Simulation summary

crystal; symmetry; system; measured; theory; remark; result
cubic spinel Ge3N4; -; -; -; revTPSS; -; volume 10 A^3/atom
Hg2SO4; No. 13; -; -; PBE0; -; computed E_gap 4.1 eV
NdB6; Pm-3m; -; -; PBE0; 4f levels left out; computed E_gap 0.0 eV
Cs2AgBiBr6; Fm-3m; -; bulk modulus = 27.3 GPa; RPBE; -; bulk modulus B 14 GPa
scheelite-type BaWO4; No. 88; -; -; AM05; -; "shear modulus of a randomly oriented polycrystal 24.2 GPa; Young's modulus (isotropic average) 63.7 GPa; isotropic Poisson's ratio 0.315; C11 91.3 GPa; C12 50.1 GPa; C13 39.6 GPa"
MnP-type PdGe; No. 62; -; volume = 15.75 Å³/atom (diffraction); vdW-DF-cx; -; volume 16 A^3/atom
Cs2ZnGe3S8; No. 14; -; volume = 27.55 Å³/atom (293 K, diffraction); vdW-DF-cx; it relaxed far from the starting structure; volume 27 A^3/atom
β-Mg2Si; -; -; bulk modulus = 57 GPa; AM05; -; bulk modulus B 55 GPa
Ca(OH)2; P-3m1; -; -; revPBE+D3; the highest of several in any direction; LO phonon frequency at Γ 3731 cm-1
perovskite PrScO3; -; on the r2SCAN structure; band gap = 4.74 eV; HSE06; 4f levels left out; computed E_gap 6.1 eV
Rb(H2SeO3)(HSeO3); No. 19; on the r2SCAN structure; optical gap = 4.84 eV (single crystal, 293 K, optical absorption edge); LC-ωPBE; -; computed E_g^dir 11.26 eV
ilmenite NaBiO3; -; -; band gap = 2.53 eV; PBE0; -; computed E_gap 3.5 eV
Ce3Ga3Ge2O10S3; P-62c; -; -; vdW-DF3-opt2; -; spin magnetic moment of Ce 0.92 Bohr magnetons
cubic Sc2O3; No. 206; -; a = 9.846 Å (cubic C-type (bixbyite)); PBE0; -; lattice parameter a 9.823 angstrom
Zr2SnC MAX phase; No. 194; -; -; rev-vdW-DF2; -; E_form -0.9 eV/atom
LiI; No. 225; -; refractive index = 1.955 (at 589.3 nm); HSE06+D3; of the electrons alone, at long wavelengths; "refractive index (RI) 2.03; optical anisotropy Δn 0.000"
La3CuGeSe7; No. 173; -; -; PBE; -; E_form -1.4 eV/atom
ScOs2; P63/mmc; -; a = 5.179, c = 8.484 Å (C14); r2SCANh; -; "lattice parameter a 5.156 angstrom; lattice parameter c 8.558 angstrom"
spinel ZnCr2S4; No. 227; -; -; BEEF-vdW; -; spin magnetic moment of Cr 2.77 Bohr magnetons
Td-WTe2; -; -; -; r2SCAN+rVV10; -; total magnetic moment per atom 0.0 μB per atom
rocksalt RbI; -; -; band gap = 6.3 eV (rock salt, mostly low-temperature values); vdW-DF-cx; -; computed E_gap 4.0 eV
LuN; No. 225; -; band gap = 1.55 eV (rock-salt); r2SCAN; -; computed E_gap 0.2 eV
α-ThSi2-type LaSi2; I41/amd; -; formation enthalpy = -44.4 kcal/mol (298 K); optB88-vdW; -; E_form -0.6 eV/atom
WOCl4; No. 79; -; volume = 23.94 Å³/atom (diffraction); PET-MAD (a learned potential that was trained on r2SCAN), at its own relaxed structure and not DFT's; -; volume 25 A^3/atom